crystal & symmetry & functional & remark & result & expt. \\
\hline
Hf2Fe3Co & P63/mmc & r2SCAN meta-GGA & - & largest atomic magnetic moment 2.55 Bohr magnetons; magnetization 0.98 T; modulus of the electron spin polarization P(E$_{F}$) 14 %; ferromagnetic stabilization energy relative to the lowest competing magnetic order 120 meV per magnetic atom & - \\
orthorhombic CsTmCoS$_{3}$ & Cmcm, #63 & r2SCAN+rVV10 & 4f moments left out & largest atomic magnetic moment 2.24 Bohr magnetons; magnetization 0.00 T; ferromagnetic stabilization energy relative to the lowest competing magnetic order -53 meV per magnetic atom & - \\
B2 FeCo & Pm-3m & r2SCAN meta-GGA & - & largest atomic magnetic moment 3.09 Bohr magnetons; magnetization 2.46 T; modulus of the electron spin polarization P(E$_{F}$) 17 %; ferromagnetic stabilization energy relative to the lowest competing magnetic order 339 meV per magnetic atom & ordered moment = 2.9 μB (for Fe, ordered alloy, neutron diffraction and magnetometer), saturation magnetisation = 2.433 T (wairauite) \\
Tb2Fe12As7 & P-6 & r2SCAN meta-GGA & 4f moments left out & largest atomic magnetic moment 3.11 Bohr magnetons; magnetization 0.00 T; modulus of the electron spin polarization P(E$_{F}$) 0.00 %; ferromagnetic stabilization energy relative to the lowest competing magnetic order -41 meV per magnetic atom & - \\
hexagonal RaVO$_{3}$ & P6$_{3}$/mmc, #194 & r2SCAN meta-GGA & - & largest atomic magnetic moment 0.86 Bohr magnetons; magnetization 0.17 T; modulus of the electron spin polarization P(E$_{F}$) 100 %; ferromagnetic stabilization energy relative to the lowest competing magnetic order 33 meV per magnetic atom & - \\
Mn3TaO8 & P1 & HSE06 hybrid DFT & the magnetic order is undecided & largest atomic magnetic moment 3.28 Bohr magnetons; magnetization 0.20 T; ferromagnetic stabilization energy relative to the lowest competing magnetic order -11.7 meV per magnetic atom & - \\
orthorhombic NiFeF$_{4}$ & Cmmm, #65 & r2SCAN+U & - & largest atomic magnetic moment 3.46 Bohr magnetons; magnetization 0.33 T; ferromagnetic stabilization energy relative to the lowest competing magnetic order -18 meV per magnetic atom & - \\
Ti3V2O9 & C2/c & r2SCAN+U & - & largest atomic magnetic moment 1.42 Bohr magnetons; magnetization 0.00 T; ferromagnetic stabilization energy relative to the lowest competing magnetic order -6 meV per magnetic atom & - \\
NaLaTaVO6 & Pc & r2SCAN+U & - & largest atomic magnetic moment 1.47 Bohr magnetons; magnetization 0.00 T; ferromagnetic stabilization energy relative to the lowest competing magnetic order -20 meV per magnetic atom & - \\
monoclinic Fe$_{8}$Os$_{8}$Al$_{28}$Si$_{3}$ & P2, #3 & r2SCAN meta-GGA & - & largest atomic magnetic moment 0.84 Bohr magnetons; magnetization 0.00 T; modulus of the electron spin polarization P(E$_{F}$) 0.00 % & - \\
rhombohedral Y$_{2}$MnCo$_{3}$ & R-3m, #166 & r2SCAN meta-GGA & - & largest atomic magnetic moment 3.35 Bohr magnetons; magnetization 0.76 T; modulus of the electron spin polarization P(E$_{F}$) 51 %; ferromagnetic stabilization energy relative to the lowest competing magnetic order 74 meV per magnetic atom & - \\
cubic Gd$_{3}$W$_{2}$P$_{3}$N$_{12}$ & Ia-3d, #230 & r2SCAN meta-GGA & the magnetic order is undecided & largest atomic magnetic moment 6.87 Bohr magnetons; magnetization 0.00 T; ferromagnetic stabilization energy relative to the lowest competing magnetic order -1 meV per magnetic atom & - \\
Cr2MoCN2 & P63mc, no. 186 & r2SCAN meta-GGA & - & largest atomic magnetic moment 2.35 Bohr magnetons; magnetization 0.00 T; modulus of the electron spin polarization P(E$_{F}$) 0.00 %; ferromagnetic stabilization energy relative to the lowest competing magnetic order -115.2 meV per magnetic atom & - \\
monoclinic Na$_{2}$Ni$_{2}$Co$_{3}$AlO$_{12}$ & C2/m, #12 & r2SCAN meta-GGA & - & largest atomic magnetic moment 0.89 Bohr magnetons; magnetization 0.00 T; modulus of the electron spin polarization P(E$_{F}$) 100 %; ferromagnetic stabilization energy relative to the lowest competing magnetic order -10 meV per magnetic atom & - \\
rhombohedral Bi$_{2}$MoTe$_{2}$ & R-3m, #166 & r2SCAN+rVV10 & - & largest atomic magnetic moment 2.23 Bohr magnetons; magnetization 0.00 T; modulus of the electron spin polarization P(E$_{F}$) 0.00 %; ferromagnetic stabilization energy relative to the lowest competing magnetic order -6 meV per magnetic atom & - \\
Fe6CoSn & R-3m & r2SCAN meta-GGA & - & largest atomic magnetic moment 2.99 Bohr magnetons; magnetization 2.06 T; modulus of the electron spin polarization P(E$_{F}$) 34 %; ferromagnetic stabilization energy relative to the lowest competing magnetic order 52 meV per magnetic atom & - \\
orthorhombic ScTiTe & Pnma, #62 & r2SCAN+rVV10 & the magnetic order is undecided & largest atomic magnetic moment 0.49 Bohr magnetons; magnetization 0.00 T; modulus of the electron spin polarization P(E$_{F}$) 0.00 %; ferromagnetic stabilization energy relative to the lowest competing magnetic order -4.6 meV per magnetic atom & - \\
Hf2Zr5NbN8 & Immm & r2SCAN meta-GGA & the magnetic order is undecided & largest atomic magnetic moment 0.12 Bohr magnetons; magnetization 0.01 T; modulus of the electron spin polarization P(E$_{F}$) 2 %; ferromagnetic stabilization energy relative to the lowest competing magnetic order 1 meV per magnetic atom & - \\
tetragonal Sr$_{2}$CoO$_{2}$I$_{2}$ & I4/mmm, #139 & r2SCAN+U+rVV10 & - & largest atomic magnetic moment 2.49 Bohr magnetons; magnetization 0.00 T; ferromagnetic stabilization energy relative to the lowest competing magnetic order -89 meV per magnetic atom & - \\
triclinic Ba$_{2}$Ta$_{5}$Nb$_{9}$WO$_{32}$ & P1, #1 & r2SCAN meta-GGA & the magnetic order is undecided & largest atomic magnetic moment 0.55 Bohr magnetons; magnetization 0.04 T & - \\
monoclinic CoSbTe & P2/m, #10 & r2SCAN meta-GGA & - & largest atomic magnetic moment 0.58 Bohr magnetons; magnetization 0.04 T; modulus of the electron spin polarization P(E$_{F}$) 47 %; ferromagnetic stabilization energy relative to the lowest competing magnetic order 11 meV per magnetic atom & - \\
tetragonal CdNiPtO$_{4}$ & P4$_{1}$22, #91 & r2SCAN+U & - & largest atomic magnetic moment 1.69 Bohr magnetons; magnetization 0.00 T; ferromagnetic stabilization energy relative to the lowest competing magnetic order -2 meV per magnetic atom & - \\
hexagonal NaMnHTe & P-6m2, #187 & r2SCAN+rVV10 & - & largest atomic magnetic moment 3.72 Bohr magnetons; magnetization 0.00 T; ferromagnetic stabilization energy relative to the lowest competing magnetic order -142.1 meV per magnetic atom & - \\
hexagonal NiS & - & r2SCAN meta-GGA & - & largest atomic magnetic moment 1.22 Bohr magnetons; magnetization 0.00 T; ferromagnetic stabilization energy relative to the lowest competing magnetic order -277 meV per magnetic atom & ordered moment = 1.45 μB (powder, for Ni, 4.2 K, neutron diffraction) \\